Simulation summary

- FrCu3S2 (P-3m1): BLYP+D4+SOC C13 16.15 GPa, C33 20.23 GPa, C44 17.83 GPa, polycrystalline Poisson's ratio ν (Hill average) 0.302, longitudinal sound speed in the polycrystalline material 2.555 km s⁻¹, transverse acoustic velocity vT in polycrystalline form 1.361 km s⁻¹
- In2SbAsS6 (Pmn21): PBEsol lowest ω_opt(Γ) (< 0 if imaginary) 14.22 1/cm
- V5Al (Cmmm): optB88-vdW enthalpy of formation -0.10 eV per atom
- Ta5NbC3 (Cm): LAK (remark: doubtful: it includes the strain energy of another functional's geometry) ΔE_mix vs. P-31m Nb2C and P-31m Ta2C -0.507 meV atom⁻¹
- YPd2Al (P6_3/mmc), sheared by +3.38% between the [11-20] and [1-100] axes: optB86b-vdW average DOS within approximately ±0.2 eV of the Fermi level 0.559 states/eV per atom, strain energy 2.283 meV atom⁻¹, shear stress σs 1.194 GPa
- Ba2AuAs (R-3m): HSE06 me* 0.32 m_e
- Cu3Sc2AlO6 (C2/m): LDA calculated electronic band gap 2.08 eV
- MoNbRuCu (P2/m): HSE06 lowest ω_opt(Γ) (< 0 if imaginary) 83.92 1/cm
- SrTiPt (P4/nmm): PBEsol calculated electronic band gap 0.00 eV
- AgHg2InSe2S2 (Cm): PET-OMat-S (machine-learned potential) atomic volume 28.0 Å³ per atom
- iron monosilicide (Pm-3m), at 9 GPa: r2SCAN (remark: without LO-TO splitting) highest Γ-point phonon frequency 368 1/cm [experiment: FeSi (cubic B20, P213) at ambient pressure: highest zone-centre phonon 436 cm⁻¹ (Raman scattering)]
- B2NP (P-4m2): PBEsol (remark: doubtful) static dielectric constant 10.5
- Sr2AlVO6 (Fm-3m): HSE06 lowest ω_opt(Γ) (< 0 if imaginary) 136.5 1/cm
- Ga2Al2AsSb3 (Cm): PET-OMat-S (machine-learned potential) lowest ω_opt(Γ) (< 0 if imaginary) 46.72 1/cm
- PbCdSSe (P6_3mc), in the unit cell of HgCdSSe: r2SCAN lowest ω_opt(Γ) (< 0 if imaginary) -36.96 1/cm
- MnCo4Ga3 (R-3m), -3.6% (0001) biaxial strain: LDA total magnetic moment per atom 0.54 μB/atom
- Mg2Cd2Te3S (Cm): r²SCAN+D3(BJ) ⟨ε∞⟩ 5.835, orientationally averaged refractive index in the long-wavelength limit 2.416
- InB2AsSb2 (P3m1): r²SCAN+SOC average DOS within approximately ±0.2 eV of the Fermi level 0.254 states/eV per atom
- Al3BPAsSb2 (Amm2): r2SCAN volumetric mass density 4.005 g/cm³, nearest-neighbor distance averaged over all atoms 2.361 angstrom, unit-cell parameter a 3.979 angstrom, lattice constant b 8.054 angstrom, c-axis lattice parameter 11.41 angstrom, mean distance between the boron site and the 4 closest atoms 2.312 angstrom
- CsScS2 (R-3m): LDA C13 35.12 GPa, C33 129.3 GPa, C44 37.01 GPa, polycrystalline Poisson's ratio ν (Hill average) 0.251, longitudinal sound speed in the polycrystalline material 5.041 km s⁻¹, transverse acoustic velocity vT in polycrystalline form 2.908 km s⁻¹
- vacancy-ordered double perovskite Cs2TeCl6 (Fm-3m): r2SCAN atomic volume 32.6 Å³ per atom [experiment: volume 31.69 Å³/atom (diffraction)]
- Ca4Zn3HgAs4 (P1): PBEsol atomic volume 22.8 Å³ per atom
- LuInV2O8 (I-4): BEEF-vdW Debye temperature from elastic constants 406.1 K
- Ta3Ru (P4/mmm): vdW-DF-cx atomic volume 16.6 Å³ per atom